Computed values

With PBEsol, we obtain for the P$_{Si}$ defect in PtZrSi in F$\bar{4}$3m, #216 (1 in every 8 substituted) a lattice parameter along the a axis of 6.068 Å, a ⟨d$_{NN}$⟩ (dopant site, 4-fold coordination) of 2.658 Å and a relative change in mean atomic volume of -0.018 %.

With PBE, we obtain for B substituting for Si (site 3 of 5) in PbSi5C6 in P3m1 (1 in 15) a lattice parameter along the a axis of 3.166 Å, a length of lattice vector c of 15.85 Å, a ⟨d$_{NN}$⟩ (dopant site, 4-fold coordination) of 1.791 Å and a relative change in mean atomic volume of -1.900 %.

With PBE+D3(BJ), we obtain for As (arsenic) in Cmce, #64 a lattice parameter along the a axis of 3.746 Å, a lattice parameter b of 10.85 Å and a length of lattice vector c of 4.267 Å. In experiments on As (Cmce), a = 3.64, b = 11.09, c = 4.46 Å (orthorhombic black-phosphorus type, X-ray diffraction, on the paper's own axes).

Calculations on marcasite iron ditelluride with PBEsol yield a lattice parameter along the a axis of 5.174 Å, a lattice parameter b of 6.162 Å, a length of lattice vector c of 3.834 Å, a mass density of 8.451 g cm⁻³, a mean NN distance of 2.515 Å and a shortest interatomic distance of 2.515 Å. Experiment gives it a = 5.26 Å (ε, oP6, on the paper's own axes) and a density of 8.094 g/cm³ (300 K).

With PBEsol, we obtain for the Ta$_{W}$ defect in MoWO$_{6}$ in P4cc, #103 (1 in every 4 substituted) a lattice parameter along the a axis of 5.330 Å, a length of lattice vector c of 7.920 Å, a ⟨d$_{NN}$⟩ (dopant site, 5-fold coordination) of 1.932 Å and a relative change in mean atomic volume of 4.386 %.

With LDA, we obtain for tetragonal SiS2 in I-42d a lattice parameter along the a axis of 5.371 Å, a length of lattice vector c of 8.618 Å, a mass density of 2.463 g cm⁻³, a mean NN distance of 2.129 Å and a shortest interatomic distance of 2.129 Å. As measured, SiS2 (I-42d) has a = 5.42, c = 8.718 Å (diffraction). As measured, SiS2 (Ibam) has a density of 2020 kg/m³ (298 K).

With PBE, we obtain for Zn substituting for Cu in IrCuAl4 in I422 (1 in 4) a lattice parameter along the a axis of 6.125 Å, a length of lattice vector c of 4.981 Å, a ⟨d$_{NN}$⟩ (dopant site, 10-fold coordination) of 2.644 Å and a relative change in mean atomic volume of 0.771 %.

Calculations on Ag$_{2}$Li in P$\bar{3}$m1, #164 with PBE yield a lattice parameter along the a axis of 2.935 Å and a length of lattice vector c of 6.836 Å.

With PBE, we obtain for WMo4 in C2/m a lattice parameter along the a axis of 13.03 Å, a lattice parameter b of 4.472 Å, a length of lattice vector c of 2.742 Å, a mass density of 11.91 g cm⁻³, a mean NN distance of 2.736 Å and a ∠(a, c) of the conventional cell of 98.07 deg.

Calculations on the Sb$_{Ge}$ defect in HfGeO$_{4}$ (hafnium germanate) in Cmmm, #65 (biaxially strained by -0.8% in the ordered crystal's own (010) plane, 1 out of 4) with PBEsol yield a lattice parameter along the a axis of 6.447 Å, a lattice parameter b of 6.706 Å, a length of lattice vector c of 3.019 Å, a ⟨d$_{NN}$⟩ (dopant site, 6-fold coordination) of 2.042 Å and a relative change in mean atomic volume of 1.106 %.

With PBEsol, we obtain for ZrTi2N3 in P2/m a lattice parameter along the a axis of 5.316 Å, a lattice parameter b of 3.070 Å, a length of lattice vector c of 7.514 Å, a mass density of 6.201 g cm⁻³, a mean NN distance of 2.142 Å and a ∠(a, c) of the conventional cell of 90.13 deg.

Calculations on the F$_{O}$ defect (next to 3 Mg and 1 Zn) in Zn$_{2}$MgO$_{3}$ in P3m1, #156 (1 in every 12 substituted) with r2SCAN yield a lattice parameter along the a axis of 3.256 Å, a length of lattice vector c of 7.950 Å, a ⟨d$_{NN}$⟩ (dopant site, 4-fold coordination) of 2.156 Å and a relative change in mean atomic volume of 2.745 %.

With PBE, we obtain for GaInNAs in R3m, #160 a lattice parameter along the a axis of 3.713 Å, a length of lattice vector c of 19.84 Å, a mass density of 5.751 g cm⁻³, a mean NN distance of 2.274 Å and a shortest interatomic distance of 2.183 Å.

Calculations on HfZn$_{2}$O$_{4}$ in Fd$\bar{3}$m, #227 with PBE yield a lattice parameter along the a axis of 8.771 Å.

Calculations on HfTiO$_{4}$ (hafnium titanate) in Pmc2$_{1}$, #26 with PBEsol yield a lattice parameter along the a axis of 3.849 Å, a lattice parameter b of 9.296 Å, a length of lattice vector c of 6.130 Å, a mass density of 4.396 g cm⁻³, a mean NN distance of 1.891 Å and a mean nearest-neighbour (NN) distance of hafnium for a coordination number of 5 of 2.004 Å. In the lab, HfTiO4 (Pbcn) shows a density of 7.21 g/cm³.

Calculations on CdPTe$_{3}$ in R$\bar{3}$, #148 with rev-vdW-DF2 yield a lattice parameter along the a axis of 7.090 Å, a length of lattice vector c of 20.73 Å, a mass density of 5.811 g cm⁻³, a mean NN distance of 2.546 Å and a mean spacing of neighbouring layers of 6.908 Å.

With PBE, we obtain for Si substituting for As (next to 4 B) in Al4B4Sb5As3 in P3m1 (1 in 9) a lattice parameter along the a axis of 3.883 Å, a length of lattice vector c of 26.55 Å, a ⟨d$_{NN}$⟩ (dopant site, 4-fold coordination) of 2.204 Å and a relative change in mean atomic volume of -0.688 %.

With PBEsol, we obtain for Bi2Sb2Se3Te3 in P-1 a lattice parameter along the a axis of 4.196 Å, a lattice parameter b of 7.244 Å and a length of lattice vector c of 10.22 Å.

Calculations on In substituting for Ti in cubic SrTiO3 in Pm-3m (25% In) with PBEsol yield a lattice parameter along the a axis of 3.966 Å, a ⟨d$_{NN}$⟩ (dopant site, 6-fold coordination) of 2.086 Å and a relative change in mean atomic volume of 5.499 %.

Calculations on MoTaAs$_{2}$I$_{2}$ in Cm, #8 with PBE+D3(BJ) yield a lattice parameter along the a axis of 12.86 Å, a lattice parameter b of 3.489 Å, a length of lattice vector c of 6.058 Å, a mass density of 8.419 g cm⁻³, a mean NN distance of 2.626 Å and a ∠(a, c) of the conventional cell of 99.02 deg.

Calculations on MnP-type ZrTe in Pnma with PBE yield a lattice parameter along the a axis of 7.414 Å, a lattice parameter b of 3.802 Å, a length of lattice vector c of 7.038 Å, a mass density of 7.327 g cm⁻³, a mean NN distance of 2.893 Å and a shortest interatomic distance of 2.893 Å. In experiments on it, a = 7.391, b = 3.772, c = 6.943 Å (293 K, diffraction, on the paper's own axes).

With r2SCAN+D3(BJ), we obtain for Mo$_{2}$SeTe$_{3}$ in Pm, #6 a lattice parameter along the a axis of 6.244 Å, a lattice parameter b of 3.436 Å, a length of lattice vector c of 13.65 Å and a ∠(a, c) of the conventional cell of 90.15 deg.

Calculations on Bi substituting for Si (next to 1 Mo, 2 Nb, 9 Si and 2 Ti) in TiNb2MoSi8 in C222 (12.5% Bi) with r2SCAN yield a lattice parameter along the a axis of 8.754 Å, a lattice parameter b of 8.749 Å, a length of lattice vector c of 4.847 Å, a ⟨d$_{NN}$⟩ (dopant site, 14-fold coordination) of 3.010 Å and a relative change in mean atomic volume of 9.214 %.

With PBEsol, we obtain for the Ge$_{N}$ defect in Ca$_{2}$NCl (calcium nitride chloride) in R$\bar{3}$m, #166 (1 in every 7 substituted) a lattice parameter along the a axis of 3.695 Å, a length of lattice vector c of 19.82 Å, a ⟨d$_{NN}$⟩ (dopant site, 6-fold coordination) of 2.741 Å and a relative change in mean atomic volume of 5.851 %.